First-principles data

formula & space group & system & method & remark & result & experiment \\
\hline
CdZnSeTe & P3m1 & - & DFT-PBEsol & - & mean atomic volume 28.0 Å^3/atom & - \\
AlB2-type scandium diboride & - & +1.6% biaxial strain in the (0001) plane & DFT-PBEsol & - & lattice parameter along the a axis 3.178 Å; unit-cell parameter c 3.468 Å; volumetric mass density 3.644 g/cm^3; average nearest-neighbor distance ⟨dNN⟩ 2.065 Å; smallest first-neighbour distance of scandium 2.525 Å; longest Sc–X distance (X = first-shell neighbor) 2.525 Å & unstrained ScB2 (AlB2 type, P6/mmm): density = 3.642 g/cm³; unstrained ScB2 (P6/mmm): a = 3.148, c = 3.515 Å (295 K, quoted from earlier work) \\
orthorhombic NbW₂Mo₉ & Immm, orthorhombic & +1.5% biaxial strain in the (010) plane, other dimensions held & HISS & - & electronic density of states near the Fermi level (within about 0.4 eV) 0.390 states/eV per atom; E_strained − E_unstrained 14.43 meV per atom; average in-plane normal stress (+ tensile, − compressive) 9.587 GPa & - \\
tetragonal LaNaOSe & P4/nmm, tetragonal & - & DFT-r2SCAN & doubtful & average electron effective mass 0.42 m_e & - \\
hexagonal Co₂Ir & P6̄m2, hexagonal & - & DFT-PBEsol & not the ground state & polycrystalline transverse sound velocity 3.101 km s⁻¹; θD^el 450.4 K & - \\
trigonal Cd₆TeSe₅ & P31m, trigonal & - & DFT-r2SCAN & - & formation energy per atom -0.72 eV atom⁻¹ & - \\
cubic ordered ZnTe₀.₂₅Se₀.₇₅ & Pm3̄m, cubic & - & DFT-PBEsol & - & Poisson's ratio (Voigt–Reuss–Hill average) 0.304; polycrystalline longitudinal elastic wave velocity vl 4.314 km s⁻¹; polycrystalline transverse sound velocity 2.289 km s⁻¹; θD^el 283.0 K & - \\
Y3N & R-3c & - & r2SCAN+SOC & - & electronic density of states near the Fermi level (within about 0.2 eV) 1.081 states/eV per atom & - \\
monoclinic K₂CdSiS₃Te & Cm, monoclinic & on the lattice of Ag2CdSiS3Te & PET-MAD-S 1.6 (machine-learned potential) & without LO-TO splitting & maximum zone-center phonon frequency (no LO-TO splitting) 599 cm-1 & - \\
cubic zirconium monogermanide & Fm3̄m, cubic & - & DFT-HSE06 & - & electronic density of states near the Fermi level (within about 0.2 eV) 0.176 states/eV per atom; ⟨vF⟩ 6.138 10⁵ m/s & - \\
cubic NaYRuH₆ & F4̄3m, cubic & -1.6% biaxial strain in the (111) plane & DFT-PBEsol & - & mean atomic volume 9.1 Å^3/atom & - \\
tetragonal NiCuIn₄ & P4/mmm, tetragonal & on the lattice of NiAgIn4 & DFT-r2SCAN & - & lowest zone-centre optic mode frequency (negative when imaginary) 59.74 cm-1 & - \\
triclinic Bi₄O₇ & P1̄, triclinic & - & r2SCAN+D4 & - & ε∞ (isotropic average) 6.093; direction-averaged n(0) 2.468 & - \\
orthorhombic Pd₃Zn & Pmmm, orthorhombic & on the lattice of Rh3Zn & DFT-r2SCAN & - & average nearest-neighbor distance ⟨dNN⟩ 2.628 Å; average of the 12 shortest interatomic distances from the Pd site 2.687 Å & - \\
trigonal NaLiZnS₂ & P3m1, trigonal & - & DFT-r2SCAN & - & volumetric mass density 2.922 g/cm^3; average nearest-neighbor distance ⟨dNN⟩ 2.438 Å; lattice parameter along the a axis 3.941 Å; unit-cell parameter c 6.737 Å; first-shell ⟨d⟩ at the S site 2.371 Å & NaLiZnS2 (P-3m1): density = 2.885 g/cm³ (calculated from X-ray cell) \\
Ba3MoO6 & C2/m & +1.5% biaxial strain in the (001) plane & DFT-PBEsol & - & lowest zone-centre optic mode frequency (negative when imaginary) 39.91 cm-1; ε∞ (isotropic average) 4.929; direction-averaged n(0) 2.220 & - \\